Formula  Space group  System  Theory  Remark  Result  experiment
TaNbO5  Pm, monoclinic  pressure: 12 GPa  HSE06@PBE  -  theoretical smallest direct gap 5.251 eV  -
PbCaHf2O6  P4/mmm, tetragonal  -  HSE06@PBE  -  theoretical smallest direct gap 4.698 eV  -
2H-CuScO2  -  -  WC  -  theoretical smallest direct gap 2.324 eV  CuScO2 (3-layer polytype, R-3m): optical gap = 3.88 eV (powder, UV-vis absorption spectra)
BiSbTe3  -  two-dimensional (2D) nanosheet  rev-vdW-DF2  -  theoretical smallest direct gap 1.107 eV  -
In2GaAlN4  Pm  -  r2SCAN meta-GGA  -  theoretical smallest direct gap 1.042 eV  -
BiTaO4  Cmmm  -  HSE06@PBE  -  theoretical smallest direct gap 3.241 eV  BiTaO4 (P-1): band gap = 2.77 eV (powder, UV-visible diffuse reflectance)
ordered Sn0.5Ge0.5Se0.5Te0.5  R3m, rhombohedral  -  PBE0@PBE  -  theoretical smallest direct gap 1.092 eV  -
ZnSO4  Pnma  -  HSE06@PBE  doubtful: the cell may not be fully relaxed  theoretical smallest direct gap 6.256 eV  -
Li3BiTe3  R3c  -  LAK  -  theoretical smallest direct gap 1.976 eV  -
ordered Ge0.4Si0.6  Cm, monoclinic  -  HSE06 hybrid DFT  -  theoretical smallest direct gap 1.513 eV  -
LiAuTa2O6  R3, rhombohedral  -  r2SCAN meta-GGA  -  theoretical smallest direct gap 2.064 eV  -
BPS4  I222  -  PBEsol+D3  -  theoretical smallest direct gap 2.010 eV  BPS4 (alloy, Ibam): band gap = 3.3 eV (UV-vis-NIR spectroscopy)
rhombohedral LaAlO3  -  -  RPBE  -  theoretical smallest direct gap 4.137 eV  band gap = 5.6 eV (single crystal, optical measurement)
MoGa2B2  Imm2, orthorhombic  -  DFT (PBE)  doubtful: the gap is so narrow that the bands may be crossed or inverted  theoretical smallest direct gap 0.162 eV  -
matlockite (PbFCl)  P4/nmm  -0.75% biaxial strain in the (001) plane  DFT (PBE)  -  theoretical smallest direct gap 3.511 eV  unstrained PbFCl (P4/nmm): band gap = 5.2 eV (single crystal, reflection spectroscopy)
ordered In0.5Al0.5Sb  P-4m2, tetragonal  -2.25% biaxial strain parallel to (001), zero out-of-plane strain  GW (G0W0@PBE)  -  theoretical smallest direct gap 1.497 eV  -
YTaO4  P-4m2  at 6 GPa  HSE06@PBE  -  theoretical smallest direct gap 4.816 eV  YTaO4 (C2/c) at ambient pressure: optical gap = 5.0 eV (single crystal, absorption edge from Tauc plots of polarized transmittance)
Mg2AsI  R3m, rhombohedral  ε_[11-20] = -3%, uniaxial  SCAN  -  theoretical smallest direct gap 1.057 eV  -
ordered GaTe0.125Se0.875  P3m1, trigonal  ε_[11-20] = +0.5%, uniaxial  HSE06@PBE  -  theoretical smallest direct gap 1.161 eV  -
Y3ScIn2N6  Pmmm, orthorhombic  +1% equibiaxial strain in (001)  HSE06 hybrid DFT  -  theoretical smallest direct gap 1.306 eV  -
PbSiC2  P3m1, trigonal  -1% equibiaxial strain in (10-10)  GW (G0W0@PBE)  -  theoretical smallest direct gap 1.248 eV  -
spinel CdCr2S4  -  AFM stacking of FM (001) layers  DFT (PBEsol)  -  theoretical smallest direct gap 1.005 eV  -
ordered Sn0.5Ge0.5S0.25Se0.75  Pm, monoclinic  shear strain of +2.25% between the [001] and [100] directions  LAK  -  theoretical smallest direct gap 1.316 eV  -
ordered Ti0.5Zr0.5S2  P-3m1, trigonal  -  r2SCAN+D3(BJ)  -  theoretical smallest direct gap 0.605 eV  -
FePSe3  R-3, rhombohedral  -3.6% equibiaxial strain in (0001)  r2SCAN+rVV10  doubtful  theoretical smallest direct gap 0.625 eV  unstrained FePSe3 (rhombohedral, R-3): optical gap = 1.3 eV
calcite-type MnCO3  -  -  PBE0  -  theoretical smallest direct gap 6.245 eV; largest spin moment on one atom 4.601 μB  ordered moment = 5 μB (calcite, for Mn)
body-centered tetragonal ZnO  -  -  DFT (PBEsol)  -  theoretical smallest direct gap 0.700 eV  ZnO (hexagonal, P63mc): band gap = 3.3 eV
ordered Ga0.5Al0.5As  Pmc2_1, orthorhombic  -  DFT (PBEsol)  -  theoretical smallest direct gap 0.976 eV  -
Cs3BrI2  I4/mmm, tetragonal  -2.25% equibiaxial strain in (001)  DFT (PBEsol)  -  theoretical smallest direct gap 3.886 eV  -
AgAl5S8  F-43m, cubic  -  HSE06@PBE  -  theoretical smallest direct gap 2.439 eV  -
ordered Ba0.5Sr0.5ZrO3  Amm2, orthorhombic  ε_[010] = -1.5%, uniaxial  DFT (PBEsol)  -  theoretical smallest direct gap 3.357 eV  -
WMoO6  P4/mmm  at 7.5 GPa  r2SCAN+rVV10  -  theoretical smallest direct gap 0.602 eV  -